crystal & symmetry & system & theory & remark & result & observed \\
\hline
NaCl & - & - & MACE-MPA-0 (machine-learned potential) & without LO-TO splitting & top optical phonon 146 cm⁻¹ & NaCl (Fm-3m): highest zone-centre phonon 164 cm⁻¹ (film, far-infrared transmission) \\
WMoO$_{6}$ & P4/n & -1.2% biaxial strain parallel to (001) & PET-MAD-S 1.6 (machine-learned potential) & - & volume 13.5 Å³ per atom & - \\
LiNbO$_{3}$ & C2/m & - & GGA-PBEsol & - & theoretical smallest direct gap 3.750 eV & LiNbO3 (R3c): smallest direct gap 4.0 eV (single crystal, 298 K, direct transition) \\
GdGa$_{2}$AlO$_{6}$ & Cm & - & GGA-PBEsol & - & mean electron mass 0.31 electron masses & - \\
Pb$_{2}$FeH$_{6}$ & Fm$\bar{3}$m & - & GGA-PBE & - & theoretical band gap 0.84 eV & - \\
Au$_{2}$AlSn & P$\bar{6}$m2 & - & GGA-PBEsol & without LO-TO splitting & top optical phonon 205 cm⁻¹ & - \\
PtH$_{4}$ & I4$_{1}$md & +2% biaxial strain parallel to (001) & GGA-PBEsol & without LO-TO splitting & top optical phonon 2284 cm⁻¹ & - \\
PbSnO$_{3}$ & P4mm & - & B3LYP & - & theoretical smallest direct gap 4.098 eV & PbSnO3 (Fd-3m): band gap 2.8 eV (powder, UV-vis diffuse reflectance) \\